## VTa$_3$O$_{10}$ (Amm2), in the Ta$_3$NbO$_{10}$ lattice
GGA-PBE results
calculated VBM–CBM gap: 1.60 eV

## Ge$_5$Sn$_7$ (P3m1)
r²SCAN results
calculated VBM–CBM gap: 0.00 eV

## Sn$_2$HfGeO$_8$ (Cmm2), +3% [100] uniaxial strain
DFT-LDA results
calculated VBM–CBM gap: 1.79 eV

## InAl$_5$N$_6$ (P$\bar{3}$m1), [1$\bar{1}$00], [0001] shear strain component = +3.6%
r2SCANh results
calculated VBM–CBM gap: 4.37 eV

## rhombohedral barium titanate
r²SCAN results
calculated VBM–CBM gap: 2.87 eV
observed: BaTiO3 (P4mm): band gap = 3.2 eV (undoped)

## Ga8As5Sb3 (Cm)
HSEsol results
remark: doubtful: the step to a band edge, which was taken from another method's bands, may not hold here
calculated VBM–CBM gap: 0.00 eV

## ordered HfGa$_{0.5}$Al$_{0.5}$ (Cmmm), (010) plane strained biaxially by +1%
DFT-LDA results
calculated VBM–CBM gap: 0.00 eV

## cubic tungsten trioxide, (001) plane strained biaxially by +1%
GW (G0W0 from PBE) results
calculated VBM–CBM gap: 0.97 eV
observed: unstrained WO3 (P21/c): band gap = 2.68 eV (bulk)

## Cs2PdBr4 (P4/mmm)
HSE06@PBE results
calculated VBM–CBM gap: 2.87 eV

## VInTe$_4$ (P2/m)
PBE+D3(BJ) results
calculated VBM–CBM gap: 0.00 eV

## Bi$_5$SbSeTe$_8$, two-dimensional structure, uniaxial strain of -0.75% parallel to the shortest primitive vector
PBE0@PBE results
calculated VBM–CBM gap: 1.78 eV

## SnWMn (P6$_3$/mmc)
DFT-LDA results
calculated VBM–CBM gap: 0.00 eV

## PbSi$_{11}$ (P3m1)
DFT-LDA results
calculated VBM–CBM gap: 0.00 eV

## In2GaYN4 (Pm), +2% uniaxial strain along [001], other dimensions held
HSE06@PBE results
calculated VBM–CBM gap: 1.51 eV

## HfGeO4 (I41/a)
HSE06@PBE results
calculated VBM–CBM gap: 5.81 eV

## ZnMnO$_2$ (P3m1), collinear AFM, moments changing sign from one (0001) plane to the next
GGA-PBEsol results
calculated VBM–CBM gap: 0.00 eV

## ordered Al$_{0.25}$Ga$_{0.75}$Bi (P$\bar{4}$3m)
GGA-PBEsol results
calculated VBM–CBM gap: 0.00 eV

## ordered Sn$_{0.125}$Ge$_{0.125}$Si$_{0.75}$ (P$\bar{4}$2m)
GW (G0W0 from PBE) results
calculated VBM–CBM gap: 0.57 eV

## ScIn3N4 (Pm-3m), +2.4% uniaxial strain along [111]
PW91 results
calculated VBM–CBM gap: 0.00 eV

## AlGaSc$_3$N$_5$ (R3m)
r2SCAN+rVV10 results
calculated VBM–CBM gap: 1.08 eV

## AlSc$_2$Y$_3$N$_6$ (P2/m)
GGA-PBEsol results
calculated VBM–CBM gap: 0.15 eV

## ordered Hf$_{0.75}$Zr$_{0.25}$O$_2$ (P$\bar{4}$2m), (001) plane strained biaxially by -2.4%
HSE06@PBE results
calculated VBM–CBM gap: 6.37 eV

## Al$_2$GaN$_3$ (P6$_3$mc)
DFT-LDA results
calculated VBM–CBM gap: 3.24 eV
observed: Al2GaN3 (alloy, P63mc): band gap = 4.87 eV (film, optical transmittance and reflectance)

## Al$_4$P$_2$AsSb (Pmm2)
HSE06@PBE results
calculated VBM–CBM gap: 1.59 eV

## 3R-WS2 (R3m), -2% biaxial strain in the (10-10) plane
GW (G0W0 from PBE) results
calculated VBM–CBM gap: 1.23 eV
observed: unstrained WS2 (3R, R3m): optical gap = 2.07 eV

## SnCuO$_2$ (P4mm)
rev-vdW-DF2 results
calculated VBM–CBM gap: 0.00 eV

## PtSnS$_4$ (P2/m)
PBE0 results
calculated VBM–CBM gap: 2.04 eV

## ordered Ga$_{0.25}$Sc$_{0.75}$N (Cmmm)
GGA-PBE results
calculated VBM–CBM gap: 0.54 eV

## AlBN2 (Amm2)
HSE results
calculated VBM–CBM gap: 3.62 eV

## Bi$_3$AsSe$_3$Te$_3$ (R3m)
DFT-LDA results
remark: doubtful: the gap is so narrow that the bands may be crossed or inverted
calculated VBM–CBM gap: 0.10 eV

## ordered InSb$_{0.2}$As$_{0.8}$ (R3m)
GGA-PBEsol results
calculated VBM–CBM gap: 0.00 eV

## NbTi2VO8 (Cm)
r²SCAN results
calculated VBM–CBM gap: 0.53 eV